Computed values

PBE+D3(BJ) gives PtS4Sn [C2/m] a volume of 20 Å³/atom.

HSE06 hybrid DFT predicts that hexagonal Co3N has a largest spin moment on one atom of 1.424 μB.

PBE+D3(BJ) gives MoReS4 [P-3m1] (at 6 GPa) a lattice constant a of 3.079 Å, a lattice constant c of 22.85 Å, a density of 7.264 g/cm³, a mean distance to the nearest neighbour of 2.380 Å, a shortest distance from Mo to its first shell of neighbours of 2.378 Å and a longest distance from Mo to its first shell of neighbours of 2.378 Å.

DFT (PBE) gives O8TiV2W [P2/m] (uniaxial [001] strain of +1.5%) a density of states within about 0.4 eV of the Fermi level of 0.461 states/eV per atom, a spin polarisation near the Fermi level of 78.18 %, a largest spin moment on one atom of 1.393 μB, an energy relative to the unstrained cell of 1.085 meV/atom and a uniaxial stress, positive in tension of 2.393 GPa.

DFT (PBE) gives ZrNiP [P-62m] a density of states within about 0.2 eV of the Fermi level of 0.743 states/eV per atom.

optB88-vdW predicts that Ca3LaPb8 [P-4m2] has a volume of 35 Å³/atom.

PET-OMat-S (machine-learned potential) predicts that B2CoMnNi2 [Cm] has a lowest optical phonon at the zone centre (negative if imaginary) of 86.58 cm⁻¹.

r2SCAN meta-GGA predicts that TlPbBr3 [Pm-3m] has a hole mass (harmonic mean over directions) of 0.161 m_e, a shear modulus (Hill average) of 7.74 GPa, a Young's modulus (Hill average) of 20.88 GPa, an elastic constant C11 of 55.64 GPa and an elastic constant C12 of 6.74 GPa.

DFT (PBEsol) predicts that Co [Fm-3m] (remark: doubtful) has a volume of 10 Å³/atom. As measured, Co (Fm-3m) has a volume of 11.17 Å³/atom (diffraction).

DFT (PBE) gives TiMoN2 [P-3m1] a density of states within about 0.2 eV of the Fermi level of 0.296 states/eV per atom and a mean Fermi velocity of 3.586 10⁵ m/s.

SevenNet-l3i5 (machine-learned potential) predicts that B2 AlRu [Pm-3m] (uniaxial [001] strain of -1.2%) has an energy relative to the unstrained cell of 1.501 meV/atom and a uniaxial stress, positive in tension of -2.970 GPa.

DFT-LDA predicts that Fe3SSe2 [P4/nmm] has a density of states within about 0.4 eV of the Fermi level of 0.718 states/eV per atom and a largest spin moment on one atom of 0.001 μB.

DFT (PBEsol) predicts that Nb2AsP [Imm2] (+1.6% biaxial strain in the (001) plane) has a volume of 17 Å³/atom.

r2SCAN+rVV10 gives FeTe [P4/nmm] (lattice parameters set to FeSe values) a net moment of 1.1 μB/atom.

r2SCAN meta-GGA predicts that Hf2PtSi4V [Pm] (uniaxial [100] strain of +1%) has a lattice constant a of 5.130 Å, a lattice constant b of 3.593 Å, a lattice constant c of 6.953 Å, a density of 9.295 g/cm³, a mean distance to the nearest neighbour of 2.497 Å and a shortest distance from V to its first shell of neighbours of 2.504 Å.

PET-OMat-S (machine-learned potential) predicts that Cd3Mg [P-6m2] has an energy of formation of 0.0 eV/atom. Experimentally, Cd3Mg (P63/mmc) has a formation enthalpy of -20.8 kJ/mol (298 K).

r2SCAN meta-GGA gives GeBi3SbTe7 [P3m1] a calculated band gap of 0.7 eV.

DFT (PBEsol) predicts that IrSi [P213] has a volume of 13 Å³/atom. Experimentally, IrSi (Pnma) has a volume of 13.99 Å³/atom (diffraction).

DFT (PBEsol) predicts that NiRu [R-3m] has a volume of 12 Å³/atom.

GFN1-xTB (tight binding) gives Mo2S3Se5W2 [P3m1] (-1.6% isotropic strain within the (0001) plane) a volume of 18 Å³/atom.

DFT (PBE) predicts that GeSi3 [P3m1] (-3% isotropic strain within the (0001) plane) has a lattice constant a of 3.786 Å, a lattice constant c of 6.513 Å, a density of 3.223 g/cm³, a mean distance to the nearest neighbour of 2.348 Å, a shortest distance from Ge to its first shell of neighbours of 2.361 Å and a longest distance from Ge to its first shell of neighbours of 2.429 Å.

r2SCAN meta-GGA predicts that GaInO6Sc2 [R3] has a mean electron mass of 0.44 m_e.

DFT-LDA gives 3R-MoSe2 [R3m] (+1.5% biaxial strain in the (0001) plane) a mean electron mass of 0.60 m_e. In experiments on MoSe2 (1H monolayer, P63/mmc), the electron mass is 0.8 m_e (monolayer, temperature dependence of Shubnikov-de Haas oscillation amplitude).

PET-OMat-S (machine-learned potential) gives AuGe2InLi4 [R-3m] an energy of formation of -0.3 eV/atom.

HSE06 hybrid DFT gives rutile GeO2 [P42/mnm] ((001) in-plane biaxial strain of +1%, no out-of-plane cell relaxation) a calculated band gap of 3.0 eV. In the lab, unstrained GeO2 (rutile, P42/mnm) shows a band gap of 4.68 eV (10 K, optical absorption).

DFT (PBEsol) gives PbPdS2 [Imma] (remark: doubtful: the gap is so narrow that the bands may be crossed or inverted) a calculated band gap of 0.1 eV.

DFT (PBEsol) predicts that MoO6W [P4/nmm] (+1% isotropic strain within the (110) plane) has a lowest optical phonon at the zone centre (negative if imaginary) of -234.0 cm⁻¹.

DFT (PBE) predicts that CaSe2Sn [R-3m] ((11-20) in-plane biaxial strain of +2.25%, no out-of-plane cell relaxation) has a mean distance to the nearest neighbour of 3.043 Å, a shortest distance from Ca to its first shell of neighbours of 3.027 Å and a longest distance from Ca to its first shell of neighbours of 3.064 Å.

revPBE gives BrCl3Li4 [Cmmm] (uniaxial [100] strain of -1%) an energy relative to the unstrained cell of 0.286 meV/atom and a uniaxial stress, positive in tension of -0.430 GPa.

HSE06@PBE gives ZnSnO2 [Pmm2] a calculated smallest direct gap of 1.943 eV.

DFT (PBE) gives Ge2NbSi2Ti3 [Pmmm] (uniaxial [001] strain of +0.75%) a longest distance from Ge to its first shell of neighbours of 2.982 Å and a mean transverse strain of -0.309 %.

r2SCAN meta-GGA predicts that Au3BiCu3Sn5 [P3m1] (+1.6% isotropic strain within the (0001) plane) has a strain normal to the (0001) plane of -1.051 %.